First-principles data

1. hexagonal AlBaBO3F2 (#176), 12 GPa: r2SCAN cell volume per atom 10.8 A^3/atom; vs expt.: AlBaBO3F2 (P63/m) at ambient pressure: volume 12.12 Å³/atom (diffraction)
2. Gd2CuO4 (I4/mmm), at 8 GPa: r2SCAN net magnetic moment μ 2.01 Bohr magnetons per atom
3. monoclinic Cr2CuS4 (#10): LDA theoretical energy band gap 0.00 eV; vs expt.: Cr2CuS4 (spinel, Fd-3m): band gap 0 eV (metallic, no gap)
4. triclinic NbTaPbO6 (#2), P-1 atomic arrangement with 33% mixed pairs: sX-LDA theoretical energy band gap 3.77 eV
5. monoclinic CoFe2Mn3 (#6): TM (remark: doubtful: it includes the strain energy of another functional's geometry) formation enthalpy 0.10 eV per atom
6. hexagonal Ru3YbB2 (#191): PET-OMat-S (machine-learned potential) formation enthalpy -0.46 eV per atom
7. triclinic BiAu2SrF8 (#2): vdW-DF-cx (remark: doubtful: it includes the strain energy of another functional's geometry) formation enthalpy -2.17 eV per atom
8. rhombohedral TlInCl6 (#148): SOGGA11 arithmetic mean of the Voigt and Reuss shear moduli 9.14 GPa, aggregate Young's modulus Y (VRH) 24.08 GPa, single-crystal elastic constant C11 31.23 GPa, single-crystal elastic constant C12 12.48 GPa, single-crystal elastic constant C13 17.99 GPa
9. Ge3SeTe2 (Pmmn), +1.2% uniaxial strain along [100]: HSE06 theoretical energy band gap 0.64 eV
10. KHSe (P21/m): PBE0 (remark: doubtful: it relaxed to a cell whose proportions differ from the given one's by over 8%) lowest ω_opt(Γ) (< 0 if imaginary) 39.50 cm^-1
11. Ag4In3 (I4/mmm): r2SCAN a-axis lattice constant 3.684 Å, c lattice constant 20.73 Å, density ρ 9.158 g/cm3, mean nearest-neighbour distance 2.868 Å
12. LiYbSe2 (R-3m): HSE06 (remark: 4f levels left out) theoretical energy band gap 2.48 eV
13. CoMnO2F2 (Cmmm), on the lattice of CrMnO2F2: HSE06 highest spin magnetic moment among all atomic sites 3.522 Bohr magnetons
14. tetragonal Cr8N (#136), keeping the V8N lattice: HSE06 theoretical energy band gap 0.00 eV
15. rhombohedral Zr7HfC4As (#160): r2SCAN formation enthalpy -0.87 eV per atom
16. orthorhombic HgAg2GeS2Te2 (#40): r2SCAN formation enthalpy -0.17 eV per atom
17. rhombohedral ScLuP2 (#166): PBEsol theoretical energy band gap 0.00 eV
18. orthorhombic CoAg2GeSe4 (#31), spin-parallel state: LDA (remark: doubtful: this method may have relaxed the cell to another structure than the given one) net magnetic moment μ 0.27 Bohr magnetons per atom
19. orthorhombic Sc2Si3 (#71): optPBE-vdW theoretical energy band gap 0.00 eV
20. orthorhombic VB4 (#71): HSE06 electronic density of states near the Fermi level (within about 0.2 eV) 0.249 states/eV per atom, arithmetic mean of the Voigt and Reuss shear moduli 256.4 GPa, aggregate Young's modulus Y (VRH) 587.0 GPa, polycrystalline Poisson's ratio ν (Hill average) 0.145, polycrystalline longitudinal sound velocity 12.33 km/s, S-wave velocity of the polycrystalline material 7.949 km/s
21. Sc3Te4 (C2/m): r2SCAN formation enthalpy -1.45 eV per atom
22. tetragonal B7NP6 (#119), +3% (001) biaxial strain, out-of-plane dimension fixed: PBEsol CBM effective mass 0.33 m₀
23. monoclinic Ta2Sr2O7 (#12): SCAN+rVV10 (remark: doubtful) mh* (harmonic average over directions) 1.850 m₀
24. hexagonal InLiC (#194): PBEsol (remark: doubtful: the gap is so narrow that the bands may be inverted) mh* (harmonic average over directions) 0.092 m₀
25. rhombohedral CuYO3 (#167): r2SCAN+SOC theoretical energy band gap 0.00 eV
26. tetragonal Cu2PtFe (#119): PBEsol (remark: without LO-TO splitting) top zone-centre optical mode 247 cm^-1
27. tetragonal Ga4NiMn (#123), keeping the MnNiSi4 lattice: r2SCAN mean nearest-neighbour distance 2.311 Å, mean bond length between the Ga site and its 5 nearest neighbours 2.371 Å
28. MgAu2F8 (I422): PBEsol (remark: doubtful) CBM effective mass 1.65 m₀
29. tetragonal InV2FeN (#123), keeping the FeCo2InN lattice: AM05 net magnetic moment μ 0.32 Bohr magnetons per atom
30. orthorhombic Ti2KF7 (#65): PBEsol bulk modulus 91 GPa
31. rhombohedral CrSiSe3 (#148): rev-vdW-DF2 net magnetic moment μ 0.60 Bohr magnetons per atom
32. trigonal LaSiNbO6 (#163): r2SCAN bulk modulus 165 GPa